Calculated properties

Formula & Symmetry & System & Method & Remark & Result & observed \\
\hline
PtAgGa6 & #187 & - & GGA-PBEsol & - & density 8.811 g/cm³; mean distance to the nearest neighbour 2.740 Å; lattice constant a 6.055 Å; lattice constant c 4.282 Å; mean distance from the Ga site to its 12 nearest neighbours 2.900 Å & - \\
Ca5Bi2O2 & #123 & - & HSE & - & density 4.963 g/cm³; mean distance to the nearest neighbour 2.559 Å; lattice constant a 4.784 Å; lattice constant c 9.509 Å; mean distance from Ca to its 2 nearest neighbours 2.388 Å & - \\
YScGa & P4/nmm & - & r²SCAN & - & density 4.680 g/cm³; mean distance to the nearest neighbour 2.981 Å; lattice constant a 4.279 Å; lattice constant c 7.888 Å; mean distance from the Ga site to its 9 nearest neighbours 3.036 Å & - \\
Fr2Cs3HBr4 & #8 & - & r²SCAN & - & density 4.077 g/cm³; mean distance to the nearest neighbour 3.497 Å; lattice constant a 16.14 Å; lattice constant b 7.268 Å; lattice constant c 11.42 Å; β of the conventional cell 134.9 ° & - \\
YHgNS & #166 & - & r²SCAN+D3(BJ) & - & density 7.059 g/cm³; mean distance to the nearest neighbour 2.494 Å; lattice constant a 3.821 Å; lattice constant c 37.46 Å & - \\
ordered Sn0.5Ge0.5S2 & #65 & - & r²SCAN & - & density 4.076 g/cm³; mean distance to the nearest neighbour 2.434 Å; lattice constant a 8.466 Å; lattice constant b 8.481 Å; lattice constant c 3.626 Å; mean distance from the S site to its 3 nearest neighbours 2.494 Å & - \\
InAlO3 & Pmn21 & - & HSE & - & density 3.763 g/cm³; mean distance to the nearest neighbour 1.782 Å; lattice constant a 3.206 Å; lattice constant b 4.996 Å; lattice constant c 10.46 Å; mean distance from the In site to its 4 nearest neighbours 2.026 Å & - \\
YTiSi & #129 & - & r²SCAN & - & density 4.429 g/cm³; mean distance to the nearest neighbour 2.789 Å; lattice constant a 4.044 Å; lattice constant c 7.558 Å; mean distance from the Ti site to its 4 nearest neighbours 2.696 Å & a = 4.029 Å (powder X-ray diffraction) \\
Sr2LaTaO6 & #12 & - & HSE & - & density 6.480 g/cm³; mean distance to the nearest neighbour 2.138 Å; lattice constant a 10.20 Å; lattice constant b 5.977 Å; lattice constant c 6.001 Å; β of the conventional cell 124.1 ° & - \\
CaPdAuZn & #160 & - & r²SCAN & - & density 8.298 g/cm³; mean distance to the nearest neighbour 2.701 Å; lattice constant a 4.429 Å; lattice constant c 14.45 Å; mean distance from the Au site to its 10 nearest neighbours 2.879 Å & - \\
Ga4NSb3 & Pmm2 & - & r²SCAN & - & density 5.807 g/cm³; mean distance to the nearest neighbour 2.307 Å; lattice constant a 4.066 Å; lattice constant b 8.249 Å; lattice constant c 5.611 Å; mean distance from the Sb site to its 4 nearest neighbours 2.638 Å & - \\
Ti2Co3NiAl6 & #107 & - & r²SCAN & - & density 5.287 g/cm³; mean distance to the nearest neighbour 2.511 Å; lattice constant a 3.975 Å; lattice constant c 19.61 Å; mean distance from Ni to its 8 nearest neighbours 2.465 Å; mean distance from Co to its 8 nearest neighbours 2.455 Å & - \\
MoNb5N6 & #189 & - & r²SCAN & - & density 8.459 g/cm³; mean distance to the nearest neighbour 2.192 Å; lattice constant a 5.116 Å; lattice constant c 5.582 Å; mean distance from the Mo site to its 6 nearest neighbours 2.183 Å & - \\
Fe2Ga2S5 & #164 & - & r²SCAN+rVV10 & not the ground state & density 3.993 g/cm³; mean distance to the nearest neighbour 2.321 Å; lattice constant a 3.623 Å; lattice constant c 15.05 Å; mean distance from the Fe site to its 6 nearest neighbours 2.494 Å & - \\
InAl5Sb6 & #21 & - & r²SCAN & - & density 4.473 g/cm³; mean distance to the nearest neighbour 2.687 Å; lattice constant a 6.238 Å; lattice constant b 18.70 Å; lattice constant c 6.238 Å; mean distance from the Sb site to its 4 nearest neighbours 2.701 Å & - \\
ordered Sn1.5Si1.5N4 & #166 & - & HSE & - & density 6.242 g/cm³; mean distance to the nearest neighbour 1.948 Å; lattice constant a 5.873 Å; lattice constant c 14.76 Å; mean distance from the Sn site to its first shell of neighbours 2.069 Å & - \\
RuNi2Al3 & #123 & - & r²SCAN & - & density 6.725 g/cm³; mean distance to the nearest neighbour 2.509 Å; lattice constant a 2.968 Å; lattice constant c 8.391 Å; mean distance from the Ru site to its 8 nearest neighbours 2.532 Å & - \\
CaHfSi2O7 & #5 & - & r²SCAN & - & density 4.744 g/cm³; mean distance to the nearest neighbour 1.723 Å; lattice constant a 6.846 Å; lattice constant b 8.626 Å; lattice constant c 4.679 Å; β of the conventional cell 101.5 ° & - \\
body-centered cubic Mo & - & +1% uniaxial deformation along [110] & r²SCAN & - & density 10.16 g/cm³; mean distance to the nearest neighbour 2.719 Å; shortest distance from Mo to its first shell of neighbours 2.719 Å; longest distance from Mo to its first shell of neighbours 2.744 Å; mean transverse strain -0.290 % & unstrained Mo (bcc, Im-3m): density 10.22 g/cm³ (293 K) \\
NbW5Ta2 & #139 & - & r²SCAN & - & density 17.25 g/cm³; mean distance to the nearest neighbour 2.780 Å; lattice constant a 6.419 Å; lattice constant c 6.422 Å; mean distance from the Ta site to its 8 nearest neighbours 2.780 Å & - \\
YPt2Ge2 & I4/mmm & - & r²SCAN & - & density 11.21 g/cm³; mean distance to the nearest neighbour 2.630 Å; lattice constant a 4.332 Å; lattice constant c 9.857 Å; mean distance from the Pt site to its 4 nearest neighbours 2.499 Å & - \\
LuScCu2O2Te2 & P4mm & - & HSE & - & density 7.513 g/cm³; mean distance to the nearest neighbour 2.403 Å; lattice constant a 3.864 Å; lattice constant c 9.387 Å; mean distance from the Te site to its 4 nearest neighbours 2.663 Å & - \\
Ag3InGa2O6 & #12 & - & HSE & - & density 7.235 g/cm³; mean distance to the nearest neighbour 2.042 Å; lattice constant a 5.356 Å; lattice constant b 9.281 Å; lattice constant c 6.473 Å; β of the conventional cell 106.0 ° & - \\
ordered In0.4Al0.2Ga0.4P0.8As0.2 & #8 & - & r²SCAN & - & density 4.327 g/cm³; mean distance to the nearest neighbour 2.411 Å; lattice constant a 20.81 Å; lattice constant b 4.009 Å; lattice constant c 5.690 Å; β of the conventional cell 105.9 ° & - \\